Computed values

[PBE] Ga18Nd4Ni in I4/mmm, tetragonal: E_f = -0.42 eV atom⁻¹
[PBE] Co3Fe5Nb4 in P63/mmc, hexagonal: E_f = -0.15 eV atom⁻¹
[rSCAN] InLa2O6Sc in Fm-3m, cubic (remark: doubtful: it includes the strain energy of another functional's geometry): E_f = -3.13 eV atom⁻¹
[PET-OMat-S (machine-learned potential)] AlBMn6Sb in P-6, hexagonal: E_f = -0.07 eV atom⁻¹
[AM05] Fe7Si4 in P-6m2 (remark: doubtful: it includes the strain energy of another functional's geometry): E_f = -0.35 eV atom⁻¹
[r²SCAN] MgP2Si in R-3m, rhombohedral (remark: doubtful: it includes the strain energy of another functional's geometry): E_f = -0.23 eV atom⁻¹
[PBE] Co4Hf3Ni2Si6 in Fmmm, orthorhombic (remark: doubtful: it includes the strain energy of another functional's geometry): E_f = -0.71 eV atom⁻¹
[MACE-MPA-0 (machine-learned potential)] CeB6 in Pm-3m: E_f = -0.53 eV atom⁻¹; vs measured: formation enthalpy = -351.6 kJ/mol (298 K)
[rSCAN] 2H-CSi (remark: doubtful: it includes the strain energy of another functional's geometry): E_f = -0.35 eV atom⁻¹; vs measured: CSi (cubic, F-43m): formation enthalpy = -66.9 kJ/mol (298 K)
[PBEsol] CaF2 in Pnma, orthorhombic: E_f = -3.90 eV atom⁻¹; vs measured: CaF2 (fluorite, Fm-3m): formation enthalpy = -1215 kJ/mol, or -4.198 eV/atom (298 K)
[PBEsol] AuBiNi2 in Fm-3m, cubic: E_f = 0.10 eV atom⁻¹
[revPBE] ClHNi4 in P2/m, monoclinic: E_f = 0.23 eV atom⁻¹
[PBE] WMoO6 in P4212 (remark: doubtful: it includes the strain energy of another functional's geometry): E_f = -2.08 eV atom⁻¹
[PBE] O2Ru in I41/amd, tetragonal (remark: doubtful: it includes the strain energy of another functional's geometry): E_f = -0.84 eV atom⁻¹; vs measured: O2Ru (P42/mnm): formation enthalpy = -305.1 kJ/mol (298 K, Kubaschewski thermochemical tables)
[SCAN] Ba3Mn2O8 in R-3m, rhombohedral (remark: doubtful: it includes the strain energy of another functional's geometry): E_f = -2.62 eV atom⁻¹
[AM05] ScLaBiAlO6 in R3 (remark: doubtful: it includes the strain energy of another functional's geometry): E_f = -2.77 eV atom⁻¹
[PBEsol] PdIr3GeSi3 in Pm: E_f = -0.64 eV atom⁻¹
[PBEsol] wurtzite OZn: E_f = -1.47 eV atom⁻¹; vs measured: formation enthalpy = -348.3 kJ/mol (zincite, 298 K)
[PET-OMAD-S (machine-learned potential)] Hg2Zn2SeSTe2 in Pmm2: E_f = -0.33 eV atom⁻¹
[PBEsol] BiI6RbTl2 in Fm-3m, cubic: E_f = -0.70 eV atom⁻¹
[PBEsol] CsYSn2O6 in I-42m: E_f = -2.05 eV atom⁻¹
[PBE] Hf3Si4Zr in Pmm2, orthorhombic (remark: doubtful: it includes the strain energy of another functional's geometry): E_f = -0.47 eV atom⁻¹
[r2SCAN+rVV10] O3SrZr in P4/mbm, tetragonal (remark: doubtful: it includes the strain energy of another functional's geometry): E_f = -3.69 eV atom⁻¹; vs measured: O3SrZr (Pnma): formation enthalpy = -1767.3 kJ/mol (298 K)
[PBEsol] A15 AlNb3: E_f = -0.18 eV atom⁻¹; vs measured: formation enthalpy = -77 kJ/mol (powder, 298 K, Knudsen effusion vapour pressure)
[PBE+D3] Ge9Si in R3m: E_f = 0.01 eV atom⁻¹
[PBE] Ga8Ni7Sc6Tl8 in Fm-3m, cubic: E_f = -0.20 eV atom⁻¹
[vdW-DF-cx] CN2Nb2W in Cm, monoclinic (remark: doubtful: it includes the strain energy of another functional's geometry): E_f = -1.08 eV atom⁻¹
[SevenNet-l3i5+D3(BJ) (machine-learned potential)] MoS4W in P-6m2, hexagonal: E_f = -0.99 eV atom⁻¹
[PBE+D3(BJ)] AlGaIn2P4 in P3m1, trigonal (remark: doubtful: it includes the strain energy of another functional's geometry): E_f = -0.29 eV atom⁻¹
[PBEsol] CdO4Sn2Zn in P4/mmm, tetragonal: E_f = -0.91 eV atom⁻¹
[MACE-MPA-0 (machine-learned potential)] AuInO2 in P63/mmc, hexagonal: E_f = -1.11 eV atom⁻¹
[PBEsol] TaNbSe5 in Cm (remark: doubtful: it includes the strain energy of another functional's geometry): E_f = -0.39 eV atom⁻¹